B2 CoAl (space group Pm-3m)
functional: r2SCAN
E_f: -0.5 eV atom⁻¹
measured: formation enthalpy -108 kJ/mol, or -0.561 eV per atom (give or take 0.03, by calorimetry, though another measurement gave -0.694 eV)

half-Heusler ScNiSb, under 10 GPa
functional: LDA (VWN)
hole conductivity effective mass (directional harmonic mean): 0.379 mₑ